[DFT-r2SCAN] L21 Ni₂HfGa: a-axis lattice constant = 6.025 Å; vs experiment: a = 6.045 Å (diffraction)
[revPBE] Ru2MnGe (Fm-3m): a-axis lattice constant = 6.029 Å; vs experiment: a = 5.985 Å (L21, 298 K)
[optB86b-vdW] α-indium(I) chloride (P2₁3): a-axis lattice constant = 12.241 Å; vs experiment: a = 12.368 Å (diffraction)
[r2SCAN+D4] barium nickel tungstate (Ba₂NiWO₆) (Fm3̄m): a-axis lattice constant = 8.052 Å; vs experiment: a = 8.075 Å (polycrystal, powder X-ray diffraction)
[vdW-DF3-opt2] NaLiHSiB3O8 (P21/c): a-axis lattice constant = 6.734 Å, b-axis length = 13.844 Å, length of lattice vector c = 7.657 Å, interaxial angle β = 124.07 deg
[r2SCANh] Cs₂Sb (Pnma): a-axis lattice constant = 16.383 Å, b-axis length = 6.449 Å, length of lattice vector c = 11.213 Å; vs experiment: a = 15.985, b = 6.319, c = 10.995 Å (diffraction, on the paper's own axes)
[vdW-DF-cx] orthorhombic lanthanum indate (Pnma): a-axis lattice constant = 5.955 Å, b-axis length = 8.223 Å, length of lattice vector c = 5.711 Å; vs experiment: a = 5.94, b = 8.216, c = 5.723 Å (295 K, diffraction, on the paper's own axes)
[revPBE] orthorhombic samarium aluminate: a-axis lattice constant = 5.404 Å, b-axis length = 7.591 Å, length of lattice vector c = 5.346 Å; vs experiment: a = 5.29, b = 7.474, c = 5.291 Å (diffraction, on the paper's own axes)
[MS2] rutile chromium dioxide: a-axis lattice constant = 4.394 Å, length of lattice vector c = 2.925 Å; vs experiment: a = 4.41, c = 2.91 Å (tetragonal)
[DFT (LDA)] type-II clathrate Na₃Si₁₇: a-axis lattice constant = 14.592 Å; vs experiment: a = 14.717 Å (single crystal, X-ray diffraction from)
[BEEF-vdW] Cu3Au-type PdAu₃: a-axis lattice constant = 4.152 Å
[BEEF-vdW] titanium tin carbide MAX phase: a-axis lattice constant = 3.177 Å, length of lattice vector c = 13.795 Å; vs experiment: a = 3.16, c = 13.68 Å
[B3LYP] tantalum tetrachloride (TaCl₄) (C2/m): a-axis lattice constant = 19.264 Å, b-axis length = 6.903 Å, length of lattice vector c = 12.430 Å, interaxial angle β = 130.46 deg; vs experiment: a = 11.898, b = 6.775, c = 8.145 Å (diffraction cell quoted from ICSD 402406, on the paper's own axes)
[r2SCAN+rVV10] skutterudite cobalt triantimonide: a-axis lattice constant = 9.020 Å; vs experiment: a = 9.118 Å (diffraction)
[revTPSS] gurimite (barium orthovanadate): a-axis lattice constant = 5.778 Å, length of lattice vector c = 21.359 Å; vs experiment: a = 5.781, c = 21.289 Å (powder X-ray diffraction)
[HSE06+D3] C-type dysprosium oxide: a-axis lattice constant = 10.509 Å; vs experiment: a = 10.63 Å (D5_3 (bixbyite type))